rev-vdW-DF2 run on demicheleite-(I) (BiIS), uniaxial strain ε = -3% along [100] finished: V/N = 30.3 Å3/atom [experiment: unstrained BiIS (Pnma): volume 29.62 Å³/atom (diffraction)]
PET-OMat-S (machine-learned potential) run on InAlSb2 in P-4m2, +1.5% biaxial strain in the (001) plane finished: E_strain = 2.782 meV per atom, average in-plane stress (tensile positive) = 0.885 GPa
LAK run on GaTe, nanosheet finished: IP = 5.45 eV
DFT (r2SCAN) run on ZrNiGe2Si2 in C2 (remark: doubtful: it includes the strain energy of another functional's geometry) finished: ΔH_f = 0.00 eV/atom
rigid-ion Morse (force field) run on monoclinic GeO6Si2 in No. 5, -3% [100] uniaxial strain, lateral dimensions fixed finished: E_strain = 2.614 meV per atom, σ (uniaxial, tension positive) = -2.001 GPa
SevenNet-0 (machine-learned potential) run on hexagonal MnOsSn in No. 194 (remark: without LO-TO splitting) finished: top zone-centre optical mode = 202 cm^-1
PBE+D3(BJ) run on trigonal Ga3InP4 in No. 156 (remark: doubtful: it includes the strain energy of another functional's geometry) finished: ΔH_f = -0.34 eV/atom
DFT (r2SCAN) run on In6TeSSe4, sheet, +3.2% uniaxial strain in its plane, at right angles to a shortest lattice vector (remark: doubtful) finished: electron affinity = 4.34 eV
DFT (LDA) run on trigonal Mo2SSe3 in No. 156, (0001) biaxial strain, ε_∥ = +2%, ε_⊥ = 0 finished: electron band mass = 0.65 mₑ
DFT (r2SCAN) run on MoTiCr2N4 in P2/m, on the lattice of HfTiCr2N4 (remark: doubtful) finished: DOS near E_F (about ±0.2 eV) = 0.440 states/eV per atom, spin polarization near the Fermi level = 28.36 %, maximum spin magnetic moment on a single atom = 2.703 μB
PET-OMat-S (machine-learned potential) run on Sc2GaAlN4 in Imm2 finished: ΔH_f = -1.21 eV/atom
PET-OMat-S (machine-learned potential) run on tetragonal Fe13Pt3 in No. 123 finished: ΔH_f = -0.05 eV/atom
PBE+D3 run on NaI in Fm-3m finished: V/N = 32.7 Å3/atom [experiment: volume 33.90 Å³/atom (diffraction)]
DFT (LDA) run on monoclinic NbO4Sb in No. 14, initialized in the P-1 phase (remark: doubtful: it includes the strain energy of another functional's geometry) finished: energy relative to the P21/c phase = -0.03 meV per atom
EAM (force field) run on trigonal Al10MoW in No. 149, (10-10)-plane biaxial strain: -2% finished: V/N = 16.7 Å3/atom
PET-OMat-S (machine-learned potential) run on trigonal Ag2InNi in No. 156 finished: G_Hill = 25.95 GPa, E_Hill = 70.33 GPa, stiffness matrix element C11 = 95.59 GPa, stiffness matrix element C12 = 60.93 GPa, stiffness matrix element C13 = 70.77 GPa, stiffness matrix element C33 = 158.4 GPa
DFT (PBEsol) run on hexagonal C2WZr in No. 187, uniaxial strain ε = -1.2% along [1-100] finished: V/N = 11.5 Å3/atom
DFT (PBEsol) run on hexagonal In9KNi2 in No. 191, (11-20)-plane biaxial strain: -1% finished: V/N = 23.2 Å3/atom [experiment: unstrained In9KNi2 (P6/mmm): volume 23.64 Å³/atom (293 K, diffraction)]
HSE06@PBE run on monoclinic N4Si2Sn in No. 11 finished: calculated smallest valence-to-conduction band gap at the same k-point = 3.779 eV
EAM (force field) run on cubic AuNi3 in No. 221 finished: V/N = 12.4 Å3/atom
DFT (r2SCAN) run on monoclinic Be7HgTe8 in No. 6 finished: calculated density = 5.516 g/cc, average distance from each atom to its closest neighbor = 2.466 Å, unit-cell edge length a = 7.093 Å, b-axis length = 4.071 Å, c-axis lattice parameter = 13.59 Å, ∠(a, c) of the conventional cell = 99.83 degrees
PBE+D3(BJ) run on orthorhombic CuSbSe2 in No. 31 finished: unit-cell edge length a = 3.601 Å, b-axis length = 12.38 Å, c-axis lattice parameter = 3.787 Å, calculated density = 6.751 g/cc, average distance from each atom to its closest neighbor = 2.637 Å
DFT (PBEsol) run on orthorhombic AuLiO in No. 67 finished: calculated smallest valence-to-conduction band gap at the same k-point = 1.391 eV
DFT (PBE) run on tetragonal BaO6SrTi2 in No. 123, uniaxial strain ε = +2% along [110] finished: V/N = 12.8 Å3/atom
DFT (PBEsol) run on NaLiSnMoO6 in R3 finished: electron band mass = 0.88 mₑ
PET-OMat-S (machine-learned potential) run on tetragonal Co2Fe3Mn in No. 123 finished: stiffness matrix element C44 = 120.1 GPa, ν_VRH = 0.306, v_L (polycrystal) = 6.086 km/s, polycrystalline transverse sound velocity = 3.220 km/s, elastic Debye temperature θ_D = 476.8 K
GFN1-xTB (tight binding) run on tetragonal GeSi3 in No. 115, (100) biaxial strain, ε_∥ = +3%, ε_⊥ = 0 finished: E_strain = 21.74 meV per atom, average in-plane stress (tensile positive) = 4.643 GPa
SevenNet-0 (machine-learned potential) run on monoclinic InNi3Sn3 in No. 8 finished: bulk modulus = 99 GPa
DFT (PBE) run on orthorhombic AuCoSn8 in No. 21 finished: ΔH_f = -0.01 eV/atom
revTPSS run on tetragonal PdSiW in No. 107, lattice fixed to that of WGeSi finished: DOS near E_F (about ±0.2 eV) = 0.872 states/eV per atom, average Fermi velocity = 4.169 10⁵ m/s
DFT (PBEsol) run on hexagonal C3NSc5 in No. 186 finished: V/N = 15.3 Å3/atom
DFT (r2SCAN) run on orthorhombic Cd4SSe2Te in No. 25, uniaxial strain ε = -3% along [100] finished: reciprocal of the direction-averaged inverse hole effective mass = 0.498 mₑ, E_strain = 4.063 meV per atom, σ (uniaxial, tension positive) = -1.393 GPa